compound & symmetry & case & lab value & functional & remark & result \\
\hline
In$_{4}$Al$_{2}$P$_{3}$Sb$_{3}$ & No. 156 & - & - & AM05 & - & theoretical bandgap energy 0.00 eV \\
rhombohedral Bi$_{2}$Te$_{3}$ & - & +1.5% axial strain in the [11-20] direction & unstrained Bi2Te3 (R-3m): highest zone-centre phonon = 134 cm⁻¹ (single crystal, 298 K, A1g Raman mode, bulk, Raman spectroscopy) & SevenNet-l3i5+D3(BJ) (machine-learned potential) & without LO-TO splitting & highest phonon wavenumber at q = 0 (without LO–TO splitting) 138 1/cm \\
Ni$_{5}$PtCo$_{2}$ & No. 139 & - & - & HSE06 & doubtful: the cell isn't fully relaxed & magnetic moment 1.17 μ_B/atom \\
ZrRu$_{2}$Ge & No. 123 & - & - & LDA & - & E$_{f}$ -0.57 eV/atom \\
GaAl3P2Bi2 & R3m & -0.75% biaxial strain in the (0001) plane & - & r²SCAN & without LO-TO splitting & highest phonon wavenumber at q = 0 (without LO–TO splitting) 427 1/cm \\
BaSI & No. 71 & - & - & HSE06 & - & theoretical bandgap energy 3.31 eV \\
MgPtCu4 & F-43m & - & - & EAM (force field) & - & incompressibility 119 GPa \\
HfZrAsP & No. 187 & - & - & MACE-MPA-0 (machine-learned potential) & - & isotropic shear modulus μ (Hill approximation) 86.68 GPa; Young's modulus (Voigt–Reuss–Hill average) 214.0 GPa; elastic modulus C$_{11}$ 217.1 GPa; elastic modulus C$_{12}$ 66.97 GPa; elastic modulus C$_{13}$ 101.2 GPa; elastic modulus C$_{33}$ 245.4 GPa \\
BeSe & P4/nmm & - & - & SCAN+rVV10 & - & average volume per atom 18.7 A^3/atom \\
RhCd$_{2}$ & No. 123 & - & - & HSE06 & - & theoretical bandgap energy 0.00 eV \\
ordered W$_{1.5}$Mo$_{1.5}$Al & No. 115 & - & - & HSE06 & - & average volume per atom 15.3 A^3/atom \\
CsLiSeO$_{4}$ & No. 216 & - & - & AM05 & - & average volume per atom 19.9 A^3/atom \\
MgScIrSi & No. 216 & - & - & PET-OMat-S (machine-learned potential) & - & isotropic shear modulus μ (Hill approximation) 43.62 GPa; Young's modulus (Voigt–Reuss–Hill average) 118.0 GPa; elastic modulus C$_{11}$ 161.1 GPa; elastic modulus C$_{12}$ 120.4 GPa; elastic modulus C$_{44}$ 72.20 GPa; Poisson's ratio (Hill) 0.353 \\
FrGaS$_{2}$ & No. 15 & - & - & DD-PBE0 & - & theoretical bandgap energy 4.96 eV \\
PtS$_{2}$Cl$_{2}$ & No. 12 & - & - & PET-MAD-S 1.6+D3(BJ) (machine-learned potential) & - & incompressibility 35 GPa \\
Nb$_{3}$Ta$_{2}$Mo$_{2}$ & No. 166 & cell parameters taken from Nb$_{3}$W$_{2}$Mo$_{2}$ & - & SG4 & - & density of states within about 0.2 eV of the Fermi energy 0.872 states/eV per atom \\
Tl2TeCl2Br4 & I4/m & - & - & PBEsol & - & average volume per atom 30.9 A^3/atom \\
HfGe$_{2}$ & No. 63 & -1.5% biaxial strain parallel to (010) & unstrained HfGe2 (Cmcm): volume = 18.03 Å³/atom (diffraction) & vdW-DF3-opt1 & - & average volume per atom 17.2 A^3/atom \\
Ga$_{5}$Al$_{3}$Sb$_{4}$As$_{4}$ & No. 38 & -1.5% axial strain in the [100] direction & - & r²SCAN & - & cell parameter a 4.119 Å; unit-cell parameter b 16.73 Å; length of lattice vector c 11.91 Å; volumetric mass density 4.924 g cm⁻³; average nearest-neighbor distance 2.520 Å; distance from antimony to the closest atom in its first coordination shell 2.606 Å \\
Al4NP2As & Pm & - & - & HSE06 & doubtful & directionally averaged hole effective mass (harmonic mean) 0.368 m_e \\
LaAgZn$_{2}$ & No. 160 & - & - & vdW-DF-C09 & - & theoretical bandgap energy 0.00 eV \\
Sb$_{4}$Se$_{4}$BrCl$_{3}$ & No. 156 & - & - & rVV10 & - & directionally averaged hole effective mass (harmonic mean) 0.785 m_e; isotropic shear modulus μ (Hill approximation) 14.36 GPa; Young's modulus (Voigt–Reuss–Hill average) 36.70 GPa; elastic modulus C$_{11}$ 63.11 GPa; elastic modulus C$_{12}$ 20.55 GPa; elastic modulus C$_{13}$ 16.03 GPa \\
Pb$_{3}$FeNb$_{2}$O$_{9}$ & No. 164 & cell parameters taken from Ba$_{3}$FeNb$_{2}$O$_{9}$ & - & PBEsol & - & density of states within about 0.4 eV of the Fermi energy 0.209 states/eV per atom; DOS spin polarization near E$_{F}$ -89.54 %; largest atomic spin magnetic moment 3.616 μB \\
Hf4SiC2As & P-6m2 & - & - & PBEsol & - & incompressibility 176 GPa \\